With TPSS, we obtain for NiSi [Pmmn, No. 59] (-2.25% uniaxial strain along [100], other dimensions held) a density of states within about 0.2 eV of the Fermi level of 0.264 states/eV per atom, a mean Fermi velocity of 5.904 10⁵ m/s, an energy relative to the unstrained cell of 4.103 meV/atom and a uniaxial stress, positive in tension of -4.951 GPa.
With HSE06@PBE, we obtain for a two-dimensional crystal of Bi3SbTe6 an ionization potential of 5.53 eV.
Calculations on Ge4Ni2PtRu [Pm, No. 6] (+0.75% biaxial strain in the (010) plane) with LDA yield a lattice constant a of 5.634 Å, a lattice constant b of 3.215 Å, a lattice constant c of 6.164 Å, a density of 10.47 g/cm³, a mean distance to the nearest neighbour of 2.374 Å and a shortest distance from Pt to its first shell of neighbours of 2.437 Å.
Calculations on InN4ScY2 [I-4m2, No. 119] with r²SCAN+D3(BJ) (remark: doubtful) yield a hole mass (harmonic mean over directions) of 0.447 m_e.
Calculations on Lu3CuS3Te2 [P-62m] with PBE yield a volume of 36.4 Å³ per atom.
With MACE-MPA-0 (machine-learned potential), we obtain for cubic BaPbO3 [Pm-3m] a volume of 16.5 Å³ per atom. Experimentally, BaPbO3 (C2/m) has a volume of 15.47 Å³/atom (diffraction).
Calculations on orthorhombic tridymite (O2Si) [C2221, No. 20] with r2SCAN yield a bulk modulus of 20 GPa. Measurements on O2Si (amorphous, fused silica) find a bulk modulus of 38 GPa.
Calculations on MgO6Zn5 [Cm, No. 8] (-2% uniaxial strain along [100]) with PBEsol yield a mean electron mass of 0.18 electron masses.
With MACE-MPA-0+D3(BJ) (machine-learned potential), we obtain for MgZnSc4O8 [F-43m] a bulk modulus of 159 GPa.
Calculations on β-Zn2V2O7 [C2/m] with PBE yield a volume of 13.0 Å³ per atom. When Zn2V2O7 (C2/m) is measured, the volume is 12.71 Å³/atom (diffraction).
Calculations on Ag5Br2Cl3 [Immm, No. 71] with r2SCAN yield a computed smallest direct gap of 1.393 eV.
Calculations on CdS2Zn [P3m1, No. 156] (+4.5% biaxial strain in the (0001) plane) with PET-MAD-S 1.6 (machine-learned potential) yield a volume of 23.6 Å³ per atom.
With PET-MAD-S 1.6 (machine-learned potential), we obtain for BaCdF4 [R-3m, No. 166] a bulk modulus of 76 GPa.
With PBEsol, we obtain for Cd4SSe2Te [Pm, No. 6] (+2.25% biaxial strain in the (010) plane, other dimensions held) (remark: doubtful) an energy relative to the unstrained cell of 9.668 meV/atom.
With PET-MAD-S 1.6 (machine-learned potential), we obtain for beta-NaS [P63/mmc] (+1.5% biaxial strain in the (11-20) plane) a volume of 22.4 Å³ per atom. Measurements on unstrained NaS (R-3m) find a volume of 26.23 Å³/atom (diffraction).
Calculations on Ba2HfO6Zr [Fm-3m, No. 225] (on the lattice of Ba2ZrTiO6) with SevenNet-0 (machine-learned potential) (remark: without LO-TO splitting) yield a top optical phonon of 860 cm⁻¹.